{"compound": "3R-molybdenum(IV) sulfide", "method": "LDA", "remark": "without LO-TO splitting", "highest phonon wavenumber at q = 0 (without LO–TO splitting) [cm^-1]": 470, "experimental value": "MoS2 (P63/mmc): highest zone-centre phonon 470 cm⁻¹ (300 K, infrared reflectivity)"}
{"compound": "InYO2", "space_group": "R-3m", "method": "optB86b-vdW", "mean atomic volume [Å³ per atom]": 16.8}
{"compound": "NaIBr₆", "space_group": "R-3", "method": "HSE", "frequency of the lowest Γ-point optical mode (negative values denote imaginary frequencies) [cm^-1]": 41.28}
{"compound": "Sn₂SiGeSe₆", "space_group": "R3", "method": "LDA", "bulk elastic modulus [GPa]": 54}
{"compound": "Ir₅Cd", "space_group": "P4/mmm", "method": "GGA-PBEsol", "remark": "without LO-TO splitting", "highest phonon wavenumber at q = 0 (without LO–TO splitting) [cm^-1]": 200}
{"compound": "B₄P₂AsSb", "space_group": "Amm2", "method": "r²SCAN", "mean atomic volume [Å³ per atom]": 13.7}
{"compound": "Ag2PbSiS2Se2", "space_group": "C2", "method": "r²SCAN", "hole effective mass (harmonic mean over directions) [mₑ]": 0.552, "Voigt–Reuss–Hill shear modulus [GPa]": 13.30, "VRH Young's modulus [GPa]": 35.72, "ν (Hill average)": 0.343, "aggregate compressional wave velocity V_P [km/s]": 3.090}
{"compound": "Ti3S2Se4", "space_group": "P3m1", "system": "-1% biaxial strain in the (0001) plane", "method": "r²SCAN", "DOS within ~0.2 eV of E_F [states/eV per atom]": 0.218}
{"compound": "barium hexafluorostannate", "space_group": "Fm-3m", "system": "(001) in-plane biaxial strain of -1.6%", "method": "DD-r2SCANH+SOC", "remark": "doubtful: the k-points may have missed a band edge, or a crossing of bands", "calculated electronic band gap [eV]": 12.64}
{"compound": "Ca₃ZnAl₃Cd₂", "space_group": "P-62m", "method": "SevenNet-0 (machine-learned potential)", "remark": "doubtful: it relaxed to a cell whose proportions differ from the given one's by over 8%", "frequency of the lowest Γ-point optical mode (negative values denote imaginary frequencies) [cm^-1]": 71.24}
{"compound": "TaIrPtNi", "space_group": "I-4m2", "method": "HSE", "remark": "doubtful: it includes the strain energy of another functional's geometry", "formation energy [eV/atom]": -0.66}
{"compound": "YCoSi", "space_group": "P4/nmm", "method": "PBEsol+DMFT", "largest persistent d-electron local moment in the paramagnet [Bohr magnetons]": 0.232, "largest equal-time local magnetic moment of any d shell [Bohr magnetons]": 1.393, "quasiparticle mass enhancement": 1.201}